Simulation summary

antifluorite Mg₂Sn [Fm3̄m, cubic] (+1% biaxial strain in the (001) plane) was studied in PET-OMat-S (machine-learned potential), where its atomic volume equals 26.6 Å³/atom. In experiments on unstrained Mg2Sn (Fm-3m), the volume is 25.73 Å³/atom (diffraction).
Within GGA-PBEsol, L12 LaPd₃ [Pm3̄m, cubic] is found to have an atomic volume of 17.9 Å³/atom. In experiments on it, the volume is 18.98 Å³/atom (diffraction).
Within MACE-MPA-0 (machine-learned potential), rock-salt CaSe [Fm3̄m, cubic] (at 6 GPa) is found to have an atomic volume of 24.2 Å³/atom.
Within GGA-PBEsol, CuAu-ordered In₀.₅Ga₀.₅P (+1% biaxial strain in the (001) plane) is found to have an atomic volume of 22.9 Å³/atom.